Within MACE-MPA-0 (machine-learned potential), Ga1 In1 La2 O6 (R-3) (remark: without LO-TO splitting) is found to have an ω_max(Γ) of 629 cm^-1.

Within DFT-PBEsol, C1 N1 Ti1 V1 (P4/mmm) (remark: without LO-TO splitting) is found to have an ω_max(Γ) of 657 cm^-1.

In2GaAlSe6 (P-6m2) was studied in SevenNet-0 (machine-learned potential) (remark: without LO-TO splitting), where its ω_max(Γ) equals 323 cm^-1.

Within PET-OMat-S (machine-learned potential), InGa4N2Sb3 (R3m) (remark: without LO-TO splitting) is found to have an ω_max(Γ) of 539 cm^-1.

rock-salt KCl (Fm-3m) was studied in PW91 (remark: without LO-TO splitting), where its ω_max(Γ) equals 129 cm^-1. As measured, it has a highest zone-centre phonon of 145.4 cm⁻¹.

O3 Si1 Zn1 (C2/m) (ε = +3% along [010], all other strain components zero) was studied in PET-MAD-S 1.6+D3(BJ) (machine-learned potential) (remark: without LO-TO splitting), where its ω_max(Γ) equals 915 cm^-1.

LaGa5Al2O12 (R3) was studied in MACE-MPA-0 (machine-learned potential) (remark: without LO-TO splitting), where its ω_max(Γ) equals 729 cm^-1.

Pb2 Se3 Sn1 (Immm) was studied in DFT-PBE (remark: without LO-TO splitting), where its ω_max(Γ) equals 127 cm^-1.

Within SevenNet-0 (machine-learned potential), As2 Ga1 N4 Sb5 (P31m) (same cell size and shape as In5GaN4As2) (remark: without LO-TO splitting) is found to have an ω_max(Γ) of 560 cm^-1.

YNbO4 (P-4m2) was studied in DFT-PBEsol (remark: without LO-TO splitting), where its ω_max(Γ) equals 648 cm^-1. As measured, YNbO4 (M fergusonite (monoclinic), C2/c) has a highest zone-centre phonon of 815 cm⁻¹ (powder, Raman-active modes only, Raman spectroscopy).

Within PET-MAD-S 1.6+D3(BJ) (machine-learned potential), S1 Se1 W1 (P-3m1) (uniaxially strained by -1.2% along [1-100]) (remark: without LO-TO splitting) is found to have an ω_max(Γ) of 419 cm^-1. As measured, S1 Se1 W1 (P3m1) has a highest zone-centre phonon of 422 cm⁻¹ (film, 1 layer, 10 K, Raman).

Within DFT-PBEsol, an atomically thin sheet of Hf1 S4 Zr1 (uniaxially strained by +2.4% along a shortest lattice vector) (remark: without LO-TO splitting) is found to have an ω_max(Γ) of 327 cm^-1.